crystal  symmetry  functional  average volume per atom [Å^3/atom]  expt.
CoTaNbSe6  Cm  rev-vdW-DF2  21  -
Sr3Fe2PbO9  P-3m1  DFT (PBEsol)  12  -
In3Ga2AlP4Sb2  Cm  PET-MAD-S 1.6 (machine-learned potential)  26  -
Mg4Sc3TiRh4Pt4  P-42m  DFT (r2SCAN)  16  -
tetragonal perovskite SnTiO3  -  hybrid DFT (HSE06)  13  -
Co3OsGa  Cm  optPBE-vdW  12  -
Ti2MoAl  P4/mmm  DFT (r2SCAN)  16  -
Ta3NbNi12  Immm  DFT (PBEsol)  12  -
Tl2MnBr6  Fm-3m  DFT (LDA)  26  -
Ga5AlP4Sb2  Cm  DFT (r2SCAN)  23  -
Rb2TcCl2I4  C2/m  DFT (r2SCAN)  36  -
Ta5Nb3Co  Imm2  DFT (PBEsol)  17  -
YFe4Sn6  I-42m  DFT (PBEsol)  18  -
YRe4Si2  P4_2/mnm  DFT (r2SCAN)  16  -
Co2Ni3Pd3  P2/m  DFT (PBEsol)  12  -
Sn3Pt2S10  C2/m  r²SCAN+D3(BJ)  22  -
BaMgAuGa2  Imm2  DFT (r2SCAN)  24  -
Y3Cu3PdGa4  Imm2  PET-MAD-S 1.6 (machine-learned potential)  18  -
Sc2LiAlGa  Pmc21  HSE12s  20  -
ScHf2Zn3  P4/mmm  hybrid DFT (HSE06)  18  -
YRuRhSn  F-43m  PET-MAD-S 1.6 (machine-learned potential)  18  -
NiNb2S6  C2/m  r²SCAN+rVV10  19  -
TiPd3Zn2  P4/mmm  PET-OMat-S (machine-learned potential)  15  -
Ru2Ni6Si3Ge  Pm  DFT (r2SCAN)  12  -
Rb2LiVS4  Fddd  hybrid DFT (HSE06)  29  volume 27.53 Å³/atom (diffraction)
MgGePAs  I2_12_12_1  DFT (r2SCAN)  23  -
CdAl4As4Se  Cm  DFT (PBEsol)  24  -
Hf2RuRh  P4/mmm  DFT (PBEsol)  17  -
SnPb3  I-42d  DFT (PBEsol)  30  -
Y6ZnSe5  C2/m  DFT (PBEsol)  23  -
Au3Ag2CuIn2  Cm  DFT (r2SCAN)  18  -
Cs3K2AgSb2  C2/m  DFT (PBEsol)  40  -